Simulation summary

At the PET-OMAD-S (machine-learned potential) level, chalcopyrite LiGaTe2 shows an average volume per atom of 29.3 Å³ per atom.
At the GGA-PBEsol level, WCu2Pt (P4/mmm) (on the lattice of WMo2Pt) shows a mean nearest-neighbor separation of 2.767 Å and a mean Cu-site bond distance (CN = 12) of 2.780 Å.
Experimentally, unstrained SiC (F-43m) has a volume of 10.35 Å³/atom (diffraction). According to PET-OMAD-S (machine-learned potential), 3C-SiC (-1% uniaxial strain along [001]) has an average volume per atom of 10.3 Å³ per atom.
In the lab, CuAlO2 (R-3m) at ambient pressure shows a volume of 10.04 Å³/atom (diffraction). According to PET-OMAD-S (machine-learned potential), delafossite CuAlO2 (R-3m, no. 166) (at 4 GPa) has an average volume per atom of 9.7 Å³ per atom.
According to GGA-PBEsol, CuWAl6 (P4/mmm) (remark: without LO-TO splitting) has a highest phonon wavenumber at q = 0 (without LO–TO splitting) of 360 cm^-1.
Experiment gives HfS2 (P-3m1) a bulk modulus of 31.9 GPa. According to PET-OMAD-S (machine-learned potential), HfS2 (P2_1/c, no. 14) has a compression modulus of 68 GPa.
As measured, unstrained SiO2 (P42/mnm) has an optical gap of 8.75 eV (single crystal, 290 K, optical absorption threshold). At the GGA-PBE level, α-quartz SiO2 (P3121) (+3% biaxial strain in the (0001) plane, other dimensions held) shows a theoretical smallest direct gap of 6.008 eV.
According to PBEsol on HSE06 bands + SOC, Zn2STe (P3m1, no. 156) (+1% biaxial strain in the (0001) plane) has a directionally averaged electron mobility at 300 K of 424.2 cm2/V·s, an electron mobility at 300 K averaged over directions in the strained plane of 402.7 cm2/V·s, a μ_n (300 K, normal to strain plane) of 467.1 cm2/V·s, a Tr(μ_h)/3 at T = 300 K of 143.6 cm2/V·s, a mean μ_p within the strained plane at T = 300 K of 200.5 cm2/V·s and a p-type carrier mobility at 300 K, perpendicular to the plane of applied strain of 29.79 cm2/V·s.
According to r²SCAN, TiTaCu2 (Fm-3m, no. 225) (on the lattice of TiTaMo2) has a near-Fermi-level density of states (DOS, window half-width ≈ 0.2 eV) of 1.224 states/eV per atom, a Fermi velocity averaged over the Fermi surface of 1.984 10⁵ m/s, a direction-averaged Drude plasma frequency of 3.388 eV and a direction-averaged resistivity scaling figure of merit (ρ_0λ) of 11.72 10⁻¹⁶ Ω m².
At the PET-MAD-S 1.6 (machine-learned potential) level, VWCO (R3m, no. 160) (remark: without LO-TO splitting) shows a highest phonon wavenumber at q = 0 (without LO–TO splitting) of 715 cm^-1.
According to GGA-PBEsol, delta′-NbN (P6_3/mmc, no. 194) (+2% biaxial strain in the (0001) plane) has a ρ_0λ within the basal plane of 21.76 10⁻¹⁶ Ω m², an out-of-plane (c-axis) ρλ product of 14.35 10⁻¹⁶ Ω m², a strain energy of 18.80 meV atom⁻¹ and a half-trace of the in-plane stress tensor (compression negative) of 13.78 GPa.
At the PET-OMat-S (machine-learned potential) level, Al2AsSb (P-4m2, no. 115) (at 1 GPa) shows an average volume per atom of 26.3 Å³ per atom.